stannite Cu2GeHgS4 [No. 121], under biaxial strain of -1% in the (110) plane | PET-OMAD-S (machine-learned potential) (remark: without LO-TO splitting) | ω_max(Γ) 369 cm⁻¹
CdGeNa2Se2Te2 [No. 5] | DFT (PBEsol) (remark: without LO-TO splitting) | ω_max(Γ) 276 cm⁻¹
Fe2S3Y [No. 164] | DFT (PBEsol) (remark: not the ground state; without LO-TO splitting) | ω_max(Γ) 312 cm⁻¹
Co4Hf3Zn [No. 166] | MACE-MPA-0 (machine-learned potential) (remark: without LO-TO splitting) | ω_max(Γ) 205 cm⁻¹
ordered Sc0.25Ga0.25Al0.5N [No. 111], under biaxial strain of +1% in the (001) plane | DFT (PBEsol) (remark: without LO-TO splitting) | ω_max(Γ) 694 cm⁻¹
bct Si [No. 139], at a pressure of 4 GPa | DFT (PBEsol) (remark: without LO-TO splitting) | ω_max(Γ) 561 cm⁻¹; vs experiment: Si (diamond cubic, Fd-3m) at ambient pressure: highest zone-centre phonon = 520 cm⁻¹ (single crystal, micro-Raman)
Ge5C3 [Cm], +1% biaxial strain in the (001) plane | DFT (r2SCAN) (remark: without LO-TO splitting) | ω_max(Γ) 859 cm⁻¹
ordered HfPtZn0.5Hg0.5 [No. 12], under biaxial strain of +1.6% in the (001) plane | DFT (r2SCAN) (remark: without LO-TO splitting) | ω_max(Γ) 205 cm⁻¹
Cu3Mg4Zn [No. 123] | PET-MAD-S 1.6 (machine-learned potential) (remark: without LO-TO splitting) | ω_max(Γ) 288 cm⁻¹
Pt3RhZn4 [No. 123] | DFT (r2SCAN) (remark: without LO-TO splitting) | ω_max(Γ) 232 cm⁻¹
Au3Bi2CsRb2 [No. 166] | DFT (PBEsol) (remark: without LO-TO splitting) | ω_max(Γ) 160 cm⁻¹
Rb2PtSe2 [Immm], +3.6% biaxial strain in the (100) plane | B3LYP (remark: without LO-TO splitting) | ω_max(Γ) 200 cm⁻¹
Br3Mg3P [No. 221] | DFT (r2SCAN) (remark: without LO-TO splitting) | ω_max(Γ) 250 cm⁻¹
In5N2PAs2 [Cm] | DFT (PBEsol) (remark: without LO-TO splitting) | ω_max(Γ) 497 cm⁻¹
Mg2Ni3Sc [No. 123] | DFT (PBEsol) (remark: without LO-TO splitting) | ω_max(Γ) 328 cm⁻¹
LiSnAs [P3m1] | vdW-DF-C09 (remark: without LO-TO splitting) | ω_max(Γ) 256 cm⁻¹